DFT results

We ran r²SCAN+U on Fe2O3 (space group Pna21) and found that its cell volume per atom is 10.7 Å³ per atom. Measurements on Fe2O3 (Pna21) find a volume of 10.56 Å³/atom (diffraction).
We ran r²SCAN on Tb9Er9CrFe2Te6 (space group P-62m) and found that its mass per unit volume is 8.89 g/cm³, its formation energy ΔE_cp relative to the most competing phases is 4 meV per atom and its density of states at the Fermi level is 0.67 per eV per atom.
When MgMnVO3 (space group P3m1) is calculated with r²SCAN, the cell volume per atom is 10.0 Å³ per atom.
When the (201) surface of B20 CoSi (space group P213) (no spin) is calculated with r²SCAN, the work function φ is 4.88 eV. In the lab, CoSi (P213) shows a work function of 4.87 eV (polycrystal).
We ran r²SCAN+rVV10 on Ge2MoO7 (space group Cmmm) and found that its magnetic moment per atom is 0.00 μB per atom.
We ran r²SCAN+rVV10 on ScNiZn3Bi4 (space group P21/m) and found that its E_form is -0.19 eV atom⁻¹.
When the (111) surface plane of Fr2Te (space group Fm-3m) is calculated with r²SCAN+rVV10, the surface energy is 0.17 J m-2.
We ran r²SCAN+rVV10 on Ru3S5F2 (space group Pc) and found that its mass per unit volume is 5.69 g/cm³, its formation energy ΔE_cp relative to the most competing phases is 25 meV per atom and its E_coh is 4.74 eV atom⁻¹.
We ran r²SCAN+rVV10 on GeWTe3 (space group P-1) and found that its E_form is -0.08 eV atom⁻¹.
When Ti2SnO6 (space group P-31m) is calculated with r²SCAN+rVV10, the magnetic moment per atom is 0.00 μB per atom.
We ran r²SCAN on Cu2Ga5O2N (space group P2/m) (spin polarisation off) and found that its cell volume per atom is 14.2 Å³ per atom.
When the (100) surface plane of K2TbNb5O15 (space group P4/mbm) is calculated with r²SCAN (remark: perhaps lowered by a distortion), the surface energy is 0.88 J m-2.
When CaLaGaP (space group Cmcm) is calculated with SCAN, the calculated energy band gap is 0.00 eV.
We ran r²SCAN+rVV10 on Cu5Se3 (space group P21) and found that its mass per unit volume is 6.91 g/cm³, its formation energy ΔE_cp relative to the most competing phases is 23 meV per atom, its E_coh is 3.74 eV atom⁻¹ and its density of states at the Fermi level is 0.70 per eV per atom.
We ran r²SCAN on HfZnSi2 (space group Pmma) and found that its E_form is -0.38 eV atom⁻¹.
When Cr6Pt (space group C2/m) is calculated with r²SCAN, the mass per unit volume is 8.97 g/cm³, the formation energy ΔE_cp relative to the most competing phases is 34 meV per atom, the E_coh is 3.90 eV atom⁻¹ and the density of states at the Fermi level is 0.26 per eV per atom.
When CoRu2S6 (space group Pbca) is calculated with r²SCAN+rVV10, the cell volume per atom is 14.6 Å³ per atom.
We ran r²SCAN on Ba2GaO3 (space group Pc) and found that its magnetic moment per atom is 0.00 μB per atom.
When LuOsPd (space group P1) is calculated with r²SCAN, the mass per unit volume is 14.68 g/cm³, the formation energy ΔE_cp relative to the most competing phases is 114 meV per atom, the E_coh is 6.08 eV atom⁻¹ and the density of states at the Fermi level is 0.65 per eV per atom.
When P3NO9 (space group Cc) is calculated with HSE06, the magnetic moment per atom is 0.00 μB per atom.
When MnFeHfN3 (space group Cmc21) is calculated with r²SCAN, the E_form is -0.92 eV atom⁻¹.
When MnSnS2 (space group Pmn21) is calculated with r²SCAN+rVV10, the largest atomic magnetic moment is 4.13 μB, the spontaneous magnetization is 0.00 T and the lowest energy among non-FM spin configurations, referenced to FM is -189 meV per magnetic atom.
When the (0001) surface plane of palmierite-type Sr3V2O8 is calculated with r²SCAN, the surface energy is 0.81 J m-2.
When Mg2Bi (space group P4/nmm) is calculated with the learned potential PET-MAD, at its own relaxed structure and not DFT's, the volume after relaxation with a machine learning potential is 25.72 Å³ per atom, the MLIP formation energy (MLIP-relaxed structures) is -0.189 eV atom⁻¹ and the ΔE_MLIP vs. competing phases (all phases MLIP-relaxed) is 94 meV per atom.